TASK predicts that tetragonal LaZr8 (001) (#139) (film 4.5 angstroms in thickness) (remark: doubtful) has a density of states N(E) averaged over approximately E_F ± 0.2 eV of 0.984 states/eV per atom.

GGA-PBEsol gives Ru_Fe in tetragonal MnFe2Co2Ni7 (#123) (1 out of 8) a density of states N(E) averaged over approximately E_F ± 0.4 eV of 0.993 states/eV per atom, a spin polarisation in the vicinity of the Fermi level of -16.11 %, a total spin moment per cell of 61.48 μB and a maximum local spin moment of 3.146 μB.

HSE gives monoclinic BaCF (010) (#12) (film 4.3 angstroms in thickness) a theoretical band-gap energy of 4.22 eV.

GGA-PBEsol predicts that Au_Ni in cubic MnNi2Zn (#225) (1 out of 16) has a unit cell dimension a of 5.730 angstrom, an avg. dopant–NN distance (8 neighbors) of 2.568 angstrom and an atomic volume change ΔΩ/Ω_0 of 2.269 %.

MEAM (force field) predicts that cubic Nb (#227) has a V/N of 18.7 Å³/atom. In the lab, Nb (Im-3m) shows a volume of 18.07 Å³/atom (diffraction).

GGA-PBEsol gives neutral V_Zn in tetragonal ordered Mg0.5Zn0.5Sc (#99) (relative to the pure elements, supercell of 32 atoms) a formation enthalpy of 1.34 eV.

HSE predicts that neutral V_Mo (site 3 of 3) in trigonal TaMo3S7Te (#156) (36-atom simulation cell) (remark: doubtful: the average over energy may be far from the value at the Fermi level itself, and can even change the other way) has a density of states N(E) averaged over approximately E_F ± 0.4 eV of 0.246 states/eV per atom.

OFR2 gives rhombohedral Ta5Nb (#166) a density of states N(E) averaged over approximately E_F ± 0.4 eV of 1.000 states/eV per atom and a ΔE_mix vs. Fd-3m Nb and Fd-3m Ta of -10.60 meV per atom.

WC predicts that a neutral Zn vacancy in CdZn2SeTe2 (I-4m2) (30-atom cell, from the pure elements) (remark: doubtful: it includes the strain energy of another functional's geometry) has a formation enthalpy of 2.34 eV.

HSE predicts that neutral V_Zn in tetragonal Pd6ZnBi (#123) (relative to the pure elements, supercell of 32 atoms) (remark: doubtful: it includes the strain energy of another functional's geometry) has a formation enthalpy of 3.11 eV.

HSE predicts that Ti4CoGe3 (I4/mcm) (remark: doubtful: it includes the strain energy of another functional's geometry) has a formation energy of -0.55 eV atom⁻¹.

r2SCAN+rVV10 gives neutral V_Ge (4-fold site) in tetragonal Fe2Ge3 (#116) (40-atom simulation cell) (remark: doubtful) a total spin moment per cell of 4 μB and a maximum local spin moment of 2.201 μB.